Computed values

* Co2LuSi2 in #139: r2SCAN meta-GGA volume 13.9 Å3/atom
* KAlBr4 in Pnna: r2SCAN meta-GGA volume 34.3 Å3/atom
* CaGa2F6 in R-3: r2SCAN meta-GGA volume 21.0 Å3/atom
* Au2BaO4 in #88: r2SCAN+rVV10 volume 15.1 Å3/atom; vs expt.: volume 15.14 Å³/atom (diffraction)
* Lu8Os3O12F24 in P-4m2: r2SCAN meta-GGA volume 16.6 Å3/atom
* BiCsO8S2 in #150: r2SCAN+rVV10 volume 16.7 Å3/atom
* O5V2 in #26: r2SCAN meta-GGA volume 13.6 Å3/atom; vs expt.: O5V2 (Pmmn): volume 12.80 Å³/atom (292 K, diffraction)
* Cl2InS2Sc in #25: r2SCAN+rVV10 volume 23.5 Å3/atom
* BH4K3Rb in #115, without spin polarization: r2SCAN meta-GGA volume 35.0 Å3/atom
* Bi2InPSe3 in #160: rev-vdW-DF2 volume 28.5 Å3/atom
* Ca4CdO5 in #129: r2SCAN meta-GGA volume 13.6 Å3/atom
* PdBe2 in I4/mmm: r2SCAN meta-GGA volume 10.3 Å3/atom
* Li2CuFeF6 in P1: r2SCAN+U volume 10.6 Å3/atom
* ordered BSe0.25S0.75 in #156: r2SCAN meta-GGA volume 15.2 Å3/atom
* AlBe2F7 in #176: r2SCAN+rVV10 volume 12.2 Å3/atom
* Cs3KLi2Ga2F12 in P-4m2: r2SCAN meta-GGA volume 15.2 Å3/atom